LuTeCl in P4/nmm
functional: r2SCAN
remark: without LO-TO splitting
highest zone-center phonon frequency: 285 cm-1

wurtzite InSb in P63mc, +1.5% uniaxial strain along [0001]
functional: PET-OMat-S (machine-learned potential)
remark: without LO-TO splitting
highest zone-center phonon frequency: 161 cm-1
experiment: unstrained InSb (zincblende, F-43m): highest zone-centre phonon = 179.6 cm⁻¹ (300 K, polarized micro-Raman)

Co3PtN in No. 221
functional: PBEsol
remark: without LO-TO splitting
highest zone-center phonon frequency: 571 cm-1

Zr2As in No. 139, lattice parameters set to Ti2As values
functional: r2SCAN
remark: without LO-TO splitting
highest zone-center phonon frequency: 337 cm-1